First-principles data

We ran r²SCAN on calcium vanadium boride (CaV$_{17}$B$_{36}$) (P6/mmm) and found that its crystallographic density D$_{x}$ is 5.02 g cm⁻³, its formation energy with respect to competing phases is 39 meV per atom, its E$_{coh}$ per atom is 6.34 eV atom⁻¹ and its density of states at the Fermi level is 0.35 per eV per atom.
We ran r²SCAN on cesium nickel selenide (Cs$_{2}$Ni$_{3}$Se$_{4}$) (Ibam) and found that its largest local moment is 1.05 μB, its saturation magnetisation μ_0M_s is 0.00 T and its lowest energy among non-FM spin configurations, referenced to FM is -69 meV per magnetic atom.
Experimentally, YCo (amorphous) has a saturation moment per atom of 0.3 μB (film, 4.2 K). When intermetallic YCo (P6$_{3}$/mmc) is calculated with r²SCAN, the largest local moment is 1.60 μB, the saturation magnetisation μ_0M_s is 0.00 T, the absolute spin polarisation at the Fermi level is 0.00 % and the lowest energy among non-FM spin configurations, referenced to FM is -32 meV per magnetic atom.
We ran r²SCAN on the $\mathrm{V_{N}}^{0}$ defect in calcium lutetium hafnium nitride (CaLu$_{2}$Hf$_{3}$N$_{6}$) (C2/m) and found that its change in net magnetic moment per vacancy is 0.00 μB.
We ran an estimate of Ce³⁺'s light (r²SCAN+U ΔSCF and a learned potential's force constants, scaled to measurement) on La$_{6}$Mg$_{5}$Be$_{7}$P$_{6}$N$_{24}$ (P1) and found that its predicted energy of the 5d–4f luminescence of Ce³⁺ is 1.94 eV.
When bismuth copper oxide (BiCu$_{6}$O$_{8}$) (Fm-3m) is calculated with r²SCAN, the K$_{0}$ is 139 GPa.
When the $\mathrm{O_{i}}$ defect in Ba$_{4}$Pm$_{2}$Cu$_{5}$TaO$_{14}$ (P4/mbm) is calculated with r²SCAN (remark: 4f moments left out), the O binding energy (one added atom) is 1.16 eV, the volume occupied by a single inserted O atom is -0.1 Å^3, the Δμ$_{tot}$ of the cell upon incorporation of a single O atom is 0.00 μB and the absolute value of the volume change upon addition of a single oxygen atom is 0.1 Å^3.
When CsCu$_{2}$NbSe$_{2}$S$_{2}$ (P-4) is calculated with HSE06, the computed energy gap is 2.64 eV.